Simulation summary

With r2SCAN, from the optical spectrum, we obtain for cubic RhSb2 (space group Pa-3) a Drude plasma energy ħω_p of 3.32 eV.

Calculations on cubic NaBaSb6 (space group Fm-3m) (wavelength: 633, thickness: 10) with PBEsol, from the optical spectrum yield a Drude plasma energy ħω_p of 6.59 eV.

With r2SCAN, from the optical spectrum, we obtain for 2H-TaS2 a Drude plasma energy ħω_p of 3.11 eV. As measured, it has a plasma energy of 2.98 eV (roughly, in the basal plane, from the integrated optical conductivity, on a single crystal).

With PBEsol, from the optical spectrum, we obtain for Pb2CdAuO6 (space group Cmmm) (wavelength: 633, thickness: 200) a Drude plasma energy ħω_p of 2.38 eV.

With r2SCAN+rVV10, from the optical spectrum, we obtain for rhombohedral PtZnSn (space group R-3m) a Drude plasma energy ħω_p of 7.25 eV.

Calculations on PtGaGe (space group Pnma) (wavelength: 633, thickness: 10) with PBEsol, from the optical spectrum yield a Drude plasma energy ħω_p of 6.21 eV.

With r2SCAN+rVV10, from the optical spectrum, we obtain for tetragonal SrGa2Al2 (space group I4/mmm) a Drude plasma energy ħω_p of 4.37 eV.

Calculations on orthorhombic MgCuAl (space group Imma) with r2SCAN, from the optical spectrum yield a Drude plasma energy ħω_p of 5.52 eV.

With r2SCAN, from the optical spectrum, we obtain for CrB-type CaSi a Drude plasma energy ħω_p of 2.70 eV.

Calculations on YScSe2 (space group R-3m) with r2SCAN, from the optical spectrum yield a Drude plasma energy ħω_p of 5.74 eV.

Calculations on orthorhombic LiMgGa (space group Cmcm) with r2SCAN, from the optical spectrum yield a Drude plasma energy ħω_p of 6.53 eV.

With r2SCAN, from the optical spectrum, we obtain for MgHg2 (space group I4/mmm) a Drude plasma energy ħω_p of 6.90 eV.

With r2SCAN, from the optical spectrum, we obtain for cubic ScTc3C (space group Pm-3m) a Drude plasma energy ħω_p of 5.39 eV.

Calculations on cubic LiTiNi2 (space group Fm-3m) (wavelength: 295, thickness: 10) with r2SCAN, from the optical spectrum yield a Drude plasma energy ħω_p of 5.85 eV.

With r2SCAN, from the optical spectrum, we obtain for hexagonal BaCu (space group P6_3/mmc) a Drude plasma energy ħω_p of 2.83 eV.

Calculations on Sc2TiN3 (space group P-3m1) (wavelength: 633, thickness: 10) with PBEsol, from the optical spectrum yield a Drude plasma energy ħω_p of 4.51 eV.